First-principles data

According to PBE, tetragonal Sr₂YNbO₆ in P4/mmm has a theoretical bandgap of 0.3 eV. In the lab, Sr2YNbO6 (P21/c) shows a band gap of 3.9 eV (powder, diffuse reflectance).
At the rev-vdW-DF2 level, W2Mo2SeTe7 in P3m1 (+1% biaxial strain in the (0001) plane) shows a theoretical bandgap of 0.4 eV.